Cs4CuSb2Cl12 (C2/m): theory against experiment

Band gap. Calculations give 0.47 eV with r2SCAN+rVV10, 1.45 eV with hybrid DFT (HSE06) and 0.52 eV with r2SCAN+U+rVV10. In the lab it is 1.0 eV (monoclinic layered vacancy-ordered perovskite, UV-Vis spectroscopy) and 1.02 eV (layered vacancy-ordered perovskite).